{"compound": "TiV2RuO6", "space_group": "R3", "system": "+0.5% biaxial strain in the (0001) plane", "method": "PBEsol", "average volume per atom [Å³/atom]": 10.0}
{"compound": "ordered Sn0.875Ge0.125O", "space_group": "Cm, monoclinic", "method": "HSE06@PBE", "computed direct gap E_g,dir [eV]": 2.411}
{"compound": "potassium hexafluorohafnate", "space_group": "C2/c, monoclinic", "method": "PBEsol", "computed direct gap E_g,dir [eV]": 6.693}
{"compound": "Ba2ZrHfO6", "space_group": "Fm-3m, cubic", "method": "PBE", "heat of formation [eV/atom]": -3.34}
{"compound": "AgCuAl3", "space_group": "R3m, rhombohedral", "method": "PBE", "N(E) within ~0.2 eV of E_F [states/eV per atom]": 0.303, "Drude plasma energy ħω_p averaged over directions [eV]": 7.349, "intraband plasma frequency ω_p (E ∥ ab) [eV]": 7.238, "c-axis Drude plasma frequency [eV]": 7.565, "product of resistivity and electron mean free path, averaged over directions [10⁻¹⁶ Ω m²]": 10.67, "basal-plane resistivity scaling figure of merit (ρ_0λ) [10⁻¹⁶ Ω m²]": 11.04}
{"compound": "ZrO2", "space_group": "Pca21", "system": "-1.5% biaxial strain in the (001) plane", "observed": "unstrained ZrO2 (Pca21): volume = 11.28 Å³/atom (diffraction)", "method": "CHGNet 0.3.0 (machine-learned potential)", "average volume per atom [Å³/atom]": 11.6}
{"compound": "beta-tridymite SiO2", "space_group": "P63/mmc", "system": "-2.4% biaxial strain in the (0001) plane", "observed": "unstrained SiO2 (P42/mnm): optical gap = 8.75 eV (single crystal, 290 K, optical absorption threshold)", "method": "GLLB-SC", "computed direct gap E_g,dir [eV]": 9.980}
{"compound": "ordered Zr0.5Ti0.5Si2", "space_group": "Amm2, orthorhombic", "system": "(001)-plane biaxial strain: -1.2%", "method": "PBEsol", "maximum distance from Si to its first-shell neighbors [Å]": 3.083, "strain component in the direction normal to (001) [%]": 1.007}
{"compound": "calcium chloride", "system": "sheet, under an in-plane biaxial strain of +2.4%", "method": "LDA", "ionization energy [eV]": 8.24}
{"compound": "IrCo2Si6", "space_group": "P-3m1, trigonal", "method": "PBEsol", "N(E) within ~0.2 eV of E_F [states/eV per atom]": 0.320}
{"compound": "rock-salt ZrN", "space_group": "Fm-3m", "observed": "bulk modulus = 249 GPa (cubic rocksalt)", "method": "r2SCAN", "compression modulus [GPa]": 264}
{"compound": "K4ZnP2", "space_group": "R-3m", "method": "PBE", "lowest Γ-point phonon frequency excluding acoustic modes (imaginary reported as negative) [cm^-1]": 51.77}
{"compound": "h-boron nitride", "system": "(0001)-plane biaxial strain: -3%", "observed": "BN (hexagonal (layered), P63/mmc): smallest direct gap = 6.42 eV (film, 300 K, photocurrent excitation spectroscopy)", "method": "HSE06@PBE", "computed direct gap E_g,dir [eV]": 5.118}
{"compound": "ruthenium", "system": "-2.4% (10-10) biaxial strain, out-of-plane dimension fixed", "method": "revPBE", "N(E) within ~0.2 eV of E_F [states/eV per atom]": 0.758, "mean carrier speed at the Fermi energy [10⁵ m/s]": 7.082}
{"compound": "ordered PdGe0.25Si0.75", "space_group": "Pm, monoclinic", "method": "PBE", "D_calc [g/cm³]": 7.813, "mean NN distance [Å]": 2.468, "a [Å]": 5.668, "b lattice parameter [Å]": 3.513, "unit-cell parameter c [Å]": 6.218, "angle between the a and c axes of the conventional cell [°]": 90.02}
{"compound": "Li2TaNbO6", "space_group": "R3", "system": "+2% biaxial strain in the (0001) plane", "method": "PBE", "strain-induced change in total energy [meV atom⁻¹]": 8.052, "avg. in-plane stress (+ = tension) [GPa]": 5.832}
{"compound": "Cs3Ni2ZnF9", "space_group": "P63/mmc", "method": "PBE+U", "average volume per atom [Å³/atom]": 16.1}
{"compound": "WPdSi", "space_group": "Pnma, orthorhombic", "system": "(001)-plane biaxial strain: -1%", "method": "PET-MAD-S 1.6 (machine-learned potential)", "remark": "doubtful: it relaxed to a cell whose proportions differ from the given one's by over 8%", "average volume per atom [Å³/atom]": 14.5}
{"compound": "TiVO4", "space_group": "Cmmm, orthorhombic", "method": "PBE", "heat of formation [eV/atom]": -2.65}
{"compound": "RhCo3", "space_group": "P-6m2", "system": "+3.6% uniaxial strain along [0001]", "method": "PBEsol", "magnetic moment per atom [μB/atom]": 0.00}
{"compound": "ordered Cd0.5Hg0.5Se", "space_group": "R3m, rhombohedral", "method": "RPBE", "average volume per atom [Å³/atom]": 31.7}
{"compound": "strontium zirconate", "space_group": "P4mm, tetragonal", "system": "under 6 GPa pressure", "observed": "SrZrO3 (Pnma) at ambient pressure: volume = 13.79 Å³/atom (diffraction)", "method": "PBE", "average volume per atom [Å³/atom]": 14.1}
{"compound": "Hf2N2S", "space_group": "P6_3/mmc, hexagonal", "method": "LDA", "computed direct gap E_g,dir [eV]": 1.913}
{"compound": "V2FeNiS2", "space_group": "Pm", "method": "PBE", "average volume per atom [Å³/atom]": 12.7}
{"compound": "Zr2WTiSi4", "space_group": "Pm", "method": "r2SCAN", "shortest Si–X distance (X in the first shell) [Å]": 2.402, "maximum distance from Si to its first-shell neighbors [Å]": 2.834}
{"compound": "TiW2NbC4", "space_group": "Pmm2, orthorhombic", "method": "MACE-MPA-0 (machine-learned potential)", "remark": "without LO-TO splitting", "highest-frequency Γ mode without LO–TO splitting [cm^-1]": 609}
{"compound": "Ga2AlPAs2", "space_group": "P3m1", "system": "-0.75% biaxial strain in the (11-20) plane", "method": "LDA", "hole effective mass m_h* harmonically averaged over directions [m_e]": 0.152, "strain-induced change in total energy [meV atom⁻¹]": 1.299, "avg. in-plane stress (+ = tension) [GPa]": -1.284}
{"compound": "Hf2NbO6", "space_group": "P-3m1, trigonal", "method": "SevenNet-l3i5 (machine-learned potential)", "VRH shear modulus G [GPa]": 96.43, "VRH-averaged elastic modulus E [GPa]": 257.1, "single-crystal elastic constant C11 [GPa]": 379.0, "single-crystal elastic constant C12 [GPa]": 175.5, "single-crystal elastic constant C13 [GPa]": 217.6, "single-crystal elastic constant C33 [GPa]": 335.3}
{"compound": "magnetite (iron(II,III) oxide)", "space_group": "Fd-3m, cubic", "system": "under 6 GPa pressure", "observed": "Fe3O4 (Fd-3m) at ambient pressure: ordered moment = 3.82 μB (for Fe, A site, polarized neutron diffraction)", "method": "r2SCAN", "N(E) within ~0.4 eV of E_F [states/eV per atom]": 0.399, "degree of spin polarisation around E_F [%]": -84.71, "maximum atom-resolved spin moment [μ_B]": 3.744}
{"compound": "CuZnH3", "space_group": "Pm-3m, cubic", "system": "under 3 GPa pressure", "method": "r²SCAN+D3(BJ)", "N(E_F) [states/eV per atom]": 0.170}
{"compound": "SbAlO3", "space_group": "P4mm, tetragonal", "system": "under 1 GPa pressure", "method": "rev-vdW-DF2", "CBM effective mass [m_e]": 0.33}
{"compound": "In3GaAs3Sb", "space_group": "Amm2, orthorhombic", "method": "MACE-MPA-0 (machine-learned potential)", "heat of formation [eV/atom]": -0.19}